Simulation summary

Sc2InN3 (I4/mmm) by LDA (VWN) => calculated min. direct gap 0.394 eV
InAlAsSb(11-20) surface (R3m), film 8.6 angstroms in thickness by DFT-PBE => calculated min. direct gap 1.089 eV
Ca4Sb2Se (P-6m2) by hybrid DFT (HSE06) => calculated min. direct gap 1.837 eV
GaAl2PAs2(11-20) surface (P3m1), film 5.9 angstroms in thickness by DFT-PBE => calculated min. direct gap 0.533 eV
2H-WTe2 (P63/mmc), 2D slab, 1L by LDA (VWN) => calculated min. direct gap 1.091 eV
YTaO4(010) surface (P2/c), film 10.7 angstroms in thickness by PBE0@PBE => calculated min. direct gap 7.039 eV; vs lab value: bulk YTaO4 (C2/c): optical gap 5.0 eV (single crystal, absorption edge from Tauc plots of polarized transmittance)
hexagonal delafossite ScCuO2(11-20) surface, film 8.0 angstroms in thickness by DFT (r2SCAN) => calculated min. direct gap 2.462 eV; vs lab value: bulk ScCuO2 (3-layer polytype, R-3m): optical gap 3.88 eV (powder, UV-vis absorption spectra)
P-AuBr, 2D slab, 5 ML by PBE+D3(BJ) => calculated min. direct gap 1.552 eV
NaMgAs(101) surface (P4/nmm), film 11.2 angstroms in thickness by LAK => calculated min. direct gap 0.943 eV
Al3AsSb2(010) surface (Imm2), film 6.3 angstroms in thickness by PBE0@PBE => calculated min. direct gap 1.518 eV
WMoS3Se (Cm), 2D slab, 2 ML by hybrid DFT (HSE06) => calculated min. direct gap 1.904 eV
BeZnO2(110) surface (I-42d), film 4.5 angstroms in thickness by HSE06@PBE => calculated min. direct gap 4.666 eV
SnGe (P-6m2), (0001) surface, 7.0 Å film, hydrogen-capped by DFT-PBE (remark: doubtful: the gap is so narrow that the bands may be crossed or inverted) => calculated min. direct gap 0.029 eV
hexagonal Lu2O3 by HSE06@PBE => calculated min. direct gap 5.826 eV; vs lab value: Lu2O3 (Ia-3): band gap 5.5 eV (optical edge)
chalcopyrite CuGaSe2(110) surface (I-42d), film 8.0 angstroms in thickness by DFT-PBEsol => calculated min. direct gap 0.971 eV; vs lab value: bulk CuGaSe2 (I-42d): band gap 1.7 eV (experimental value quoted from Samanta)
BP (P63/mmc), 2D slab, 3 ML by vdW-DF-cx (remark: doubtful: the gap is so narrow that the bands may be crossed or inverted) => calculated min. direct gap 0.091 eV; vs lab value: BP (F-43m): smallest direct gap 4.25 eV (film, photo- and electroreflectance)
HfTiO4 (P21/m) by DFT-PBE => calculated min. direct gap 3.432 eV
Mg2SnZn3S3Se3(10-10) surface (P31m), film 12.1 angstroms in thickness by DFT-PBE => calculated min. direct gap 1.540 eV
HfSn2SSe5 (Cm), 2D slab, 2 ML by r2SCAN+D3(BJ) => calculated min. direct gap 1.241 eV
wurtzite-derived beta-CuGaO2(100) surface, film 10.7 angstroms in thickness by DFT (r2SCAN) => calculated min. direct gap 0.561 eV; vs lab value: bulk CuGaO2 (Pna21): band gap 1.47 eV (powder, diffuse reflectance absorption edge)
Zn3O2S (Imm2) by HSE06@PBE => calculated min. direct gap 1.630 eV
Sn2SSe (Amm2), sheet, 1 layer by GLLB-SC => calculated min. direct gap 1.867 eV
HfSSe (P3m1), 2D slab, 5 ML by PBE+D3(BJ) => calculated min. direct gap 1.531 eV
cubic LiI(001) surface, film 11.8 angstroms in thickness by HSE06@PBE => calculated min. direct gap 5.256 eV; vs lab value: bulk LiI (Fm-3m): band gap 6.0 eV